Computed values

At the DFT (r2SCAN) level, calcite-type SrCO3 [R-3c] (+3% uniaxial strain along [1-100], other dimensions held) (remark: doubtful) shows an orientationally averaged effective hole mass (harmonic average) of 2.733 mₑ. At the DFT (r2SCAN) level, Pb2ZrTiO6 [Fm-3m] shows a heat of formation of -2.59 eV/atom. According to DFT (PBEsol), SnGe [F-43m] (at 6 GPa) has a volume per atom of 26.0 Å³ per atom. According to DFT (PBEsol), indium gallium aluminum antimonide (InGaAlSb₃) [P3m1, no. 156] has an incompressibility of 49 GPa. At the PET-OMat-S (machine-learned potential) level, Ge1 O4 Sn1 [Pmn2₁, no. 31] ((010) biaxial strain, ε = +1%) shows a volume per atom of 11.3 Å³ per atom. According to DFT (PBEsol), barium strontium silicide (Ba₃SrSi₈) [Cmmm, no. 65] ((001) biaxial strain, ε = +1.6%) has a volume per atom of 24.4 Å³ per atom. At the DFT (LDA) level, C5 Ge1 Si6 [P3m1, no. 156] (remark: doubtful: it includes the strain energy of another functional's geometry) shows a heat of formation of -0.04 eV/atom. According to DFT (LDA), NaCl-type cesium fluoride (1 GPa) has a volume per atom of 24.1 Å³ per atom. Measurements on CsF (Fm-3m) at ambient pressure find a volume of 27.11 Å³/atom (diffraction). At the DFT (r2SCAN) level, sodium scandium arsenide (Na₃ScAs₂) [Cmmm, no. 65] (4 GPa) shows a calculated bandgap energy of 0.00 eV. At the DFT (LDA) level, intermetallic ScCo₄Al₈ [I4/mmm, no. 139] ((110) biaxial strain, ε = -0.8%) shows a near-Fermi-level density of states (DOS, window half-width ≈ 0.4 eV) of 0.655 states/eV per atom. At the MACE-MPA-0 (machine-learned potential) level, CuInSe₂ (copper indium diselenide) [Amm2, no. 38] shows a heat of formation of -0.39 eV/atom. When CuInSe2 (I-42d) is measured, the formation enthalpy is -200 kJ/mol, or -0.52 eV/atom. At the PET-OMAD-S (machine-learned potential) level, W2Ta3 [Fmmm] (-1% uniaxial strain along [100]) shows a volume per atom of 16.8 Å³ per atom. At the WC level, Sr2OI2 [Cmmm] shows a me* of 0.56 mₑ. According to DFT (PBE), CdSnO3 [C2/m] (-3% biaxial strain in the (001) plane, other dimensions held) has a me* of 0.19 mₑ. According to MACE-MPA-0 (machine-learned potential), 211 MAX phase Nb₂CAl has a volume per atom of 14.8 Å³ per atom. According to SCAN, iron cobalt fluoride (FeCoF₄) [Cmmm, no. 65] ([010] axis strained uniaxially by -0.8%) has a magnetization M of 0.17 μ_B/atom. According to DFT (r2SCAN), a nanosheet of Al2 S1 Se1 (-2% in-plane biaxial strain) has an ionization potential of 6.30 eV. According to DFT (PBEsol), gallium aluminum arsenide (Ga₃Al₅As₈) [P3m1, no. 156] ((112̄0) biaxial strain, ε = +2.4%) has an orientationally averaged effective hole mass (harmonic average) of 0.143 mₑ. At the DFT (PBEsol) level, Sr2PbO4-type cadmium stannate (remark: doubtful: it includes the strain energy of another functional's geometry) shows a heat of formation of -1.38 eV/atom. According to DFT (PBEsol), C5 Ge1 Si4 [I4̄, no. 82] ([110] axis strained uniaxially by -1%) has a unit-cell parameter c of 4.422 angstrom, a density ρ of 3.827 g/cc, an average nearest-neighbor distance of 1.892 angstrom, a shortest C–X distance (X in the first shell) of 1.881 angstrom, a longest C bond length in the first coordination shell of 1.977 angstrom and an average transverse strain of 0.213 %. At the DFT (PBEsol) level, tantalum vanadium carbide (TaVC₂) [P6₃mc, no. 186] shows a near-Fermi-level density of states (DOS, window half-width ≈ 0.2 eV) of 0.605 states/eV per atom. At the DFT (PBE) level, wurtzite beryllium telluride [P6₃mc, no. 186] shows a lattice constant a of 3.993 angstrom, a unit-cell parameter c of 6.591 angstrom, a density ρ of 4.985 g/cc, an average nearest-neighbor distance of 2.451 angstrom, a shortest Te–X distance (X in the first shell) of 2.451 angstrom and a longest Te bond length in the first coordination shell of 2.463 angstrom. Experiment gives BeTe (zincblende, F-43m) a density of 5.09 g/cm³ (calculated (X-ray) density). At the DFT (PBE) level, orthorhombic copper germanium selenide (-1.5% (001) biaxial strain, out-of-plane dimension fixed) shows a near-Fermi-level density of states (DOS, window half-width ≈ 0.2 eV) of 0.158 states/eV per atom, a strain energy per atom of 4.453 meV atom⁻¹ and a mean in-plane normal stress in the tension-positive convention of -2.115 GPa. At the DFT (PBEsol) level, cesium telluride (Cs₂Te₃) [Cmc2₁, no. 36] shows a volume per atom of 42.6 Å³ per atom. At the RPBE level, Al1 As2 B3 N2 [R3m, no. 160] shows a calculated bandgap energy of 0.00 eV. At the HSE06@PBE level, cadmium zinc tin oxide (CdZnSn₄O₁₀) [Amm2, no. 38] ((010) biaxial strain, ε = -1%) shows a calculated lowest direct band-gap energy E_dir of 2.593 eV. At the optB88-vdW level, tantalum niobium telluride (TaNbTe₄) [P6̄m2, no. 187] (+2% (0001) biaxial strain, out-of-plane dimension fixed) shows a near-Fermi-level density of states (DOS, window half-width ≈ 0.2 eV) of 1.010 states/eV per atom. At the DFT (LDA) level, pyrite-type PtBi2 [Pa-3] shows a near-Fermi-level density of states (DOS, window half-width ≈ 0.4 eV) of 0.385 states/eV per atom. According to MACE-MPA-0 (machine-learned potential), C1 Cr4 N4 Ta1 [P3m1, no. 156] has an incompressibility of 260 GPa. According to DFT (PBE), Se1 Te3 Zn4 [P4̄3m, no. 215] has an orientationally averaged effective hole mass (harmonic average) of 0.196 mₑ. At the AM05 level, Br2 Cl1 Cs1 Pb1 [P4/mmm, no. 123] ((110) biaxial strain, ε = -2%) shows a strain energy per atom of 4.027 meV atom⁻¹ and a mean in-plane normal stress in the tension-positive convention of -0.856 GPa. According to DFT (LDA), Ge1 O8 Sn2 Ti1 [Cmm2, no. 35] has a me* of 0.95 mₑ.